crystal	space group	case	theory	remark	result	measured
Mg3Lu2ScN3O3	C2/m	-	HSE06 hybrid DFT	-	shear modulus (Hill average) 135.4 GPa; Young's modulus (Hill average) 322.9 GPa; energy of mixing from MgScNO and MgLuNO in the P4/mmm structure 9.638 meV/atom; Poisson's ratio (Hill average) 0.193; longitudinal speed of sound in a polycrystal 7.268 km/s; transverse speed of sound in a polycrystal 4.484 km/s	-
CrGe2(001) slab	Pnma	4.1 Å slab	DFT (PBEsol)	-	mean distance to the nearest neighbour 2.433 Å; distance between the film's outermost nuclei 2.361 Å; shortest distance between two atoms 2.408 Å	-
Ag3CuAl2	P3m1	-	r2SCAN meta-GGA	-	density of states within about 0.4 eV of the Fermi level 0.279 states/eV per atom	-
Na3CrH6	R-3	-	optB88-vdW	-	largest spin moment on one atom 2.900 μB	-
CaGd2O4	Fd-3m	V_Gd^× center, cell size N_atoms = 28	DFT (PBEsol)	-	net spin moment of the cell 46 μB; largest spin moment on one atom 6.807 μB	-
RuO2	C2/m	-	r2SCAN+rVV10	-	formation energy -1.13 eV/atom	RuO2 (P42/mnm): formation enthalpy -304.6 kJ/mol (298 K)
G-phase Ti6Ni7Al16	-	Sn_Al center (12-fold site), on 1 of 16 sublattice sites	r2SCAN meta-GGA	-	substitution energy 1.31 eV	-
YGeS	P4/nmm	-	r2SCAN meta-GGA	-	volume 20.9 Å³/atom	-
Co	R-3m	(0001) surface, 22.6 Å film	DFT (PBEsol)	-	surface energy 2.57 J/m2	Co (Fm-3m): mean surface energy 1.95 J/m² (solid-vapour, near melting point)
In6GaBi2	-	slab model of the (001) surface, ≈8-Å-thick layer with the outermost In substituted by Mg, indices in the ordered crystal's lattice basis	r2SCAN meta-GGA	-	work function 3.55 eV	-
MnCo2Ge	P4/mmm	-	AM05	-	density of states within about 0.4 eV of the Fermi level 0.518 states/eV per atom; spin polarisation near the Fermi level 40.98 %; largest spin moment on one atom 2.959 μB	MnCo2Ge (L21, Fm-3m): ordered moment 3.6 μB (for Mn)
WTiMo2Se8	Cm	-	rVV10	-	density of states within about 0.4 eV of the Fermi level 0.401 states/eV per atom	-
L12 Ni3Sn	Pm-3m	Ag substituting for Ni, 1 in 24	r2SCAN meta-GGA	-	lattice constant a 3.711 Å; mean distance from the doped site to its 12 nearest neighbours 2.684 Å; change in volume per atom 1.836 %	-
PbBi2Po4	R-3m	2D sheet, 2 monolayers	rVV10	-	electron affinity 4.71 eV	-
CsCaInBr6	P312	-	HSE06 hybrid DFT	-	lattice constant a 7.318 Å; lattice constant c 8.107 Å	-
Sr2SnO4	Cmce	Zr substituting for Sr, 1 in 8	DD-RSH-CAM	-	calculated widest gap near the Fermi level 4.013 eV; calculated gap between filled and empty levels 4.013 eV	undoped Sr2SnO4 (Cmce): optical gap 4.6 eV (roughly, at an unstated temperature, by optical absorption)
Mg2AuAg	P4/mmm	Cd_Mg center, on 1 of 16 sublattice sites	r2SCAN-L	doubtful: it includes the strain energy of another functional's geometry	substitution energy 0.46 eV	-
VHf3TaS10	P3m1	Hf_i^× center, cell size N_atoms = 45	BEEF-vdW	-	density of states within about 0.4 eV of the Fermi level 0.423 states/eV per atom; spin polarisation near the Fermi level 32.93 %; largest spin moment on one atom 1.320 μB	-
CaHgO2	C2/m	-	DFT (PBEsol)	-	bulk modulus 75 GPa	-
Rb6HgS4	P63mc	P substituting for S (8-fold site), 1 in 16	r2SCAN meta-GGA	-	substitution energy 2.83 eV	-
CaLa2Zn3	P4/mmm	Li_Zn center (next to 4 Ca and 4 La), on 1 of 12 sublattice sites	TASK	-	density of states within about 0.4 eV of the Fermi level 0.667 states/eV per atom	-
scheelite-type ScVO4	I41/a	Ti_V center, on 1 of 8 sublattice sites	r2SCAN+rVV10	-	substitution energy 0.53 eV	-
Pt3Al	I4/mcm	-	r2SCAN+rVV10	-	density of states within about 0.4 eV of the Fermi level 0.475 states/eV per atom	-
HfZrSn(100) slab	P4/nmm	4.1 Å slab	r2SCAN meta-GGA	-	work function 3.73 eV	-